First-principles data

As measured, PbO2 (P42/mnm) at ambient pressure has a volume of 13.87 Å³/atom (diffraction). According to AM05, PbO2 [Pnnm] (at 4.5 GPa) has a cell volume per atom of 13.7 Å³/atom. According to MACE-MPA-0 (machine-learned potential), ZnMgTi2La4N2 [I4/mmm, No. 139] has a polycrystalline shear modulus in the Voigt-Reuss-Hill approximation of 38.98 GPa, a Young's modulus (Voigt–Reuss–Hill average) of 98.58 GPa, an elastic stiffness constant C11 of 88.64 GPa, an elastic stiffness constant C12 of 50.57 GPa, an elastic stiffness constant C13 of 49.05 GPa and an elastic stiffness constant C33 of 180.1 GPa. According to r2SCAN, Rb2K2BeAsP [R3m] (-2% uniaxial strain along [11-20]) (remark: without LO-TO splitting) has a top zone-centre optical mode of 838 cm-1. According to PBEsol, AgZrHf [P4/nmm, No. 129] (remark: without LO-TO splitting) has a top zone-centre optical mode of 191 cm-1. At the r2SCAN-L level, NiPdLaP2 [I-4m2, No. 119] shows a formation energy per atom of -0.95 eV atom⁻¹. According to r2SCAN, Pd2TaHf3Si4 [Cm, No. 8] has a cell volume per atom of 16.1 Å³/atom. At the LDA (VWN) level, CaMgBi [I4/mmm] shows a D(E) averaged from about 0.2 eV below to about 0.2 eV above EF of 0.247 states/eV per atom. According to HSE06, Si5C3 [I-42m, No. 121] (+1.5% uniaxial strain parallel to [001]) has a calculated energy gap of 0.97 eV. According to r2SCAN, CaNbNO2 [P4mm] has a lattice constant a of 3.818 angstrom, a cell length c of 4.707 angstrom, a mass per unit volume of 4.331 g cm⁻³, a mean NN distance of 2.003 angstrom and a Ca–neighbour distance averaged over the 8 closest atoms of 2.625 angstrom. According to PBEsol+DMFT, CoMo2P [Amm2, No. 38] has a maximum dynamically screened moment of a d shell in the paramagnetic state of 0.061 μB, a largest instantaneous d-shell moment m_inst of 1.765 μB and a m*/m_band of 1.171. At the r2SCAN+rVV10 level, AlPdZr [P63/mmc, No. 194] shows a formation energy per atom of -0.71 eV atom⁻¹. At the r2SCAN level, Ta2BaO6 [P-31m, No. 162] (+1.5% biaxial strain parallel to (11-20)) shows a relative change in the (11-20) interplanar spacing of -1.230 %. At the r2SCAN level, SnCuY3S7 [P63, No. 173] (+2% biaxial strain parallel to (0001)) shows a static εr of 16.1. According to SevenNet-0+D3(BJ) (machine-learned potential), α-KrF2 (P = 6 GPa) has a lowest zone-center optical phonon frequency (negative if imaginary) of 77.58 cm-1. According to LDA, Pb2GeSn [P-4m2] has a D(E) averaged from about 0.2 eV below to about 0.2 eV above EF of 0.194 states/eV per atom and an average vF of 7.025 10⁵ m/s. According to PET-OMAD-S (machine-learned potential), Rb4HCl3 [Pm-3m, No. 221] has a polycrystalline shear modulus in the Voigt-Reuss-Hill approximation of 8.74 GPa, a Young's modulus (Voigt–Reuss–Hill average) of 22.09 GPa, a highest phonon frequency at q = 0 for the cell used in the calculation of 345.1 cm-1, a ΔE_mix vs. Fm-3m RbCl and Fm-3m RbH of 10.83 meV atom⁻¹, a Poisson's ratio (Voigt–Reuss–Hill average) of 0.263 and a longitudinal sound velocity vl (polycrystalline) of 3.139 km s⁻¹. According to SevenNet-0 (machine-learned potential), CdAlSiN3 [P21] has a cell volume per atom of 11.6 Å³/atom. At the AM05 level, La2C2N4IBr [Pm] (remark: doubtful) shows a conduction-band effective mass of 1.74 m_e. At the SevenNet-0 (machine-learned potential) level, CaSr3Zn2 [P4mm] shows a cell volume per atom of 36.6 Å³/atom. At the r2SCAN level, Al4Zr5Y [P4/mmm, No. 123] (remark: doubtful: the average over energy may be far from the value at the Fermi level itself, and can even change the other way) shows a D(E) averaged from about 0.2 eV below to about 0.2 eV above EF of 0.876 states/eV per atom. According to r2SCAN+SOC, Sn2MoHfS8 [C2/m, No. 12] (P = 2 GPa) has a cell volume per atom of 22.1 Å³/atom. According to HSE06, WVNb [I4mm, No. 107] (lattice fixed to that of VCrW) has a D(E) averaged from about 0.2 eV below to about 0.2 eV above EF of 0.676 states/eV per atom and an average vF of 6.453 10⁵ m/s. According to PBEsol, SnPbLa2O6 [R-3, No. 148] has a directionally averaged long-wavelength refractive index of 2.281 and a linear birefringence (e-ray index minus o-ray index) of -0.197. According to r2SCAN, Mg2Zr2Al [I4/mmm] has a cell volume per atom of 21.1 Å³/atom.